Computed values

Ti₅MnRh₄(1 1 0) surface in P4/mmm, 8.4 Å film; r2SCAN meta-GGA; average nearest-neighbor distance 2.541 Å; height difference between the highest and lowest nuclei in the film 6.661 Å; smallest interatomic separation 2.399 Å
Ta4W5Mo in P4/mmm; PET-MAD-S 1.6 (machine-learned potential); lowest optical phonon frequency at Γ (imaginary shown as negative) 42.15 cm-1
Sr₂HfZrO₆ in I4/m; DFT (PBEsol); static dielectric constant κ 40.7
In2Ga6AsSb7 in Cm, neutral Ga vacancy (site 4 of 6), 48-atom cell, from the pure elements; DFT (PBEsol) (remark: doubtful); defect formation energy 1.32 eV
Mg3La2Zn3 in R3m; r2SCAN+SOC; average DOS within approximately ±0.4 eV of the Fermi level 0.409 states/eV per atom
CdZn4Se4Te in Imm2, (010) surface, 8.2 Å film; DFT-LDA; conduction band minimum below the vacuum level 4.11 eV
LaNi₂Zn₅, (010)-oriented slab, about 7 Å thick (on the ordered crystal's own axes); HSE06 hybrid DFT; calculated E_gap 0.00 eV
K₂MgH₄ in I4/mmm; r2SCAN meta-GGA; V/N 15.5 Å³/atom [experiment: volume 15.82 Å³/atom (diffraction)]
Zn₂Hg₃Se₂Te₃ in Cm; optB88-vdW; calculated E_gap 0.00 eV
Ir₂B₃(101̄0) surface in P6₃/mmc, 10.7 Å film; DFT (PBEsol); average DOS within approximately ±0.2 eV of the Fermi level 0.253 states/eV per atom
Ta₄Mo₃Ir in Pmmm; DFT (PBEsol); bulk modulus K 261 GPa
Mg₂Si₃O₈(1 1 0) surface in C2/m, 4.7 Å film; optB88-vdW; valence band maximum below the vacuum level 8.18 eV
YIrAsO in P4/nmm, neutral V(Ir), 32-atom cell; r2SCAN meta-GGA; average outward breathing displacement of the defect's nearest neighbours -0.211 Å; largest displacement magnitude among host-lattice atoms 0.212 Å
BaAu₂InSn(1 1 0) surface in P4/nmm, 9.8 Å film; WC (remark: doubtful: it includes the strain energy of another functional's geometry); E_surf 0.81 J m-2
ZrSn₂O₆ in P3̄1m, neutral V(O), 27-atom cell, from the pure elements; HSE06 hybrid DFT (remark: doubtful: it includes the strain energy of another functional's geometry); defect formation energy 4.20 eV
Ta2Ti3C5 in Immm, (010) surface, 4.4 Å film; DFT (PBEsol); workfunction 3.60 eV
Tl₂LaInO₄ in P2/m; HSE06 hybrid DFT; cell length a 6.054 Å; b-axis length 3.551 Å; c 6.811 Å; theoretical density 8.659 g/cc; average nearest-neighbor distance 2.428 Å; average nearest-neighbor distance around Tl (CN = 6) 2.919 Å
Nb11ReAl4 in Immm, close pair; DFT (PBEsol); average DOS within approximately ±0.4 eV of the Fermi level 1.109 states/eV per atom; E_int of the pair (< 0 for attraction) -0.019 eV
TaCo₂ in Fd3̄m; DFT (PBEsol); E_form -0.26 eV per atom
Au2Ag6Sb in Immm, (010) surface, 8.7 Å film; r2SCAN+rVV10; E_surf 1.16 J m-2
LaAu2ZnAl in I-4m2; r2SCAN+SOC; average DOS within approximately ±0.2 eV of the Fermi level 0.622 states/eV per atom
In₂SbTe in P4/mmm; DFT (PBEsol); single-crystal elastic constant C13 26.12 GPa; single-crystal elastic constant C33 111.6 GPa; single-crystal elastic constant C44 18.82 GPa; isotropic Poisson ratio (VRH) 0.306; speed of sound (longitudinal, polycrystalline) 3.482 km/s; transverse elastic wave velocity in the polycrystal 1.842 km/s
La₆NSe₃S₂ in C2/m, neutral V(La) (site 1 of 2), 36-atom cell, from the pure elements; HSE06 hybrid DFT (remark: doubtful: it includes the strain energy of another functional's geometry); defect formation energy 2.50 eV
β-PbO, Ir(Pb), 1 in 16; r2SCAN+rVV10; cell spin magnetic moment 1 Bohr magnetons; maximum spin magnetic moment on a single atom 0.544 Bohr magnetons